DFT results

DFT (LDA) gives W in Im-3m a cell volume per atom of 15 Å³ per atom. In the lab, it shows a volume of 15.85 Å³/atom (diffraction).
rev-vdW-DF2 gives InB7N8 in Amm2 (at 4 GPa) a unit cell dimension a of 2.586 angstrom, a length of lattice vector b of 11.90 angstrom, a cell parameter along the c axis of 9.345 angstrom, a volumetric mass density of 3.493 g/cc, an avg. NN distance rNN of 1.477 angstrom and a shortest N–X distance (X in the first shell) of 1.343 angstrom.
revPBE predicts that a sheet of WTe2 has an average in-plane Young's modulus of the sheet of 82.34 N/m.
DFT-PBEsol predicts that BC2As in Pmm2 (+2% biaxial strain in the (100) plane) has a wavenumber of the lowest-lying optical phonon at the Brillouin zone centre (negative if imaginary) of 343.7 cm⁻¹.
DFT-PBE gives IrPtO4 in Cmmm (-1% uniaxial strain along [100]) a cell volume per atom of 11 Å³ per atom.
DFT-PBE gives MgGeNSb in P3m1 a c33 of 89.17 GPa, a c44 of 9.66 GPa and a Poisson's ratio (Hill) of 0.302.
DFT-PBE gives Ta4NbWCN5 in Pm (+0.75% uniaxial strain along [010]) a density of electronic states g(E) within roughly 0.4 eV on either side of the Fermi level of 0.149 states/eV per atom, a strain energy per atom of 1.154 meV/atom and a σ_uniaxial (tensile > 0) of 4.408 GPa.
MS2 predicts that a sheet of Li4OI2 (+1.5% biaxial strain in its plane) has an electron affinity (EA) of 1.2 eV.
DFT-PBEsol gives GeC3O8 in C2 (+4.5% biaxial strain in the (001) plane) a hole effective mass mh* harmonically averaged over directions of 2.016 mₑ, a strain energy per atom of 16.31 meV/atom and a mean biaxial stress (tension positive) of 6.604 GPa.
DFT-PBEsol gives BaSrZrHfO6 in Pmmm a CBM effective mass of 0.47 mₑ.
mBJ gives ZrGeSiN4 in Cm a CBM effective mass of 0.28 mₑ.
GFN1-xTB (tight binding) predicts that Ge2Si5C in Pmm2 has a density of electronic states g(E) within roughly 0.2 eV on either side of the Fermi level of 0.035 states/eV per atom.
GW (G0W0 from PBE) gives hexagonal La2O3 in P-3m1 a calculated E_gap of 5.7 eV. Measurements on La2O3 (P-3m1) find a band gap of 5.5 eV.
PET-MAD-S 1.6 (machine-learned potential) predicts that ordered Hf0.8Zr0.2N in R-3m has a formation enthalpy of -1.9 eV atom⁻¹.
PBE+D3(BJ) gives WSSe in P-3m1 (+2.4% biaxial strain in the (0001) plane, other dimensions held) a calculated direct gap Eg,dir of 1.435 eV. Experimentally, WSSe (alloy, P63/mmc) has an optical gap of 1.77 eV (1 layer, micro-photoluminescence peak).
DFT-PBEsol gives ordered Ca0.5Ba0.5S in R-3m a formation enthalpy of -2.1 eV atom⁻¹.
DFT-PBEsol predicts that CsCl-type MgRh in Pm-3m has a cell volume per atom of 15 Å³ per atom. In experiments on it, the volume is 14.88 Å³/atom (diffraction).
DFT-PBEsol gives BeCd2PbSe4 in Pmm2 (on the lattice of BeCd2HgSe4) an avg. NN distance rNN of 2.417 angstrom and a ⟨d⟩ from the Pb site to its 4 NNs of 2.842 angstrom.
MACE-MPA-0 (machine-learned potential) predicts that TiRuWN3 in Pm has a compression modulus of 214 GPa.
DFT-HSE06 gives cubic perovskite CsCdF3 in Pm-3m (-2.4% biaxial strain in the (001) plane, other dimensions held) a calculated E_gap of 5.5 eV.
DFT (LDA) predicts that ZnSiN2 in P-6m2 (at 8 GPa) has a density of electronic states g(E) within roughly 0.2 eV on either side of the Fermi level of 0.356 states/eV per atom and a Fermi-surface average of vF of 3.776 10⁵ m/s.
DFT (LDA) predicts that FeCoB2 in P21/m has a density of electronic states g(E) within roughly 0.2 eV on either side of the Fermi level of 0.697 states/eV per atom, a degree of spin polarisation around EF of -66.45 % and a largest atomic spin magnetic moment of 0.959 Bohr magnetons.
PET-OMat-S (machine-learned potential) gives Au4InSn in R3 (remark: without LO-TO splitting) a highest phonon wavenumber at q = 0 (without LO–TO splitting) of 170 cm⁻¹.
DFT-PBEsol gives SrZnSn2O6 in R3 a compression modulus of 122 GPa.